{"formula": "orthorhombic NaO4Cl", "sg": "Cmcm", "case": "(001)-oriented surface, thickness t = 10.7 Å", "xc": "PBEsol", "conduction band minimum below the vacuum level [eV]": 2.1}
{"formula": "alpha-GeSe", "case": "freestanding sheet, 2 ML", "xc": "HSE06@PBE", "conduction band minimum below the vacuum level [eV]": 3.3, "expt.": "GeSe (Pnma): electron affinity 4.27 eV (ionisation energy less the band gap)"}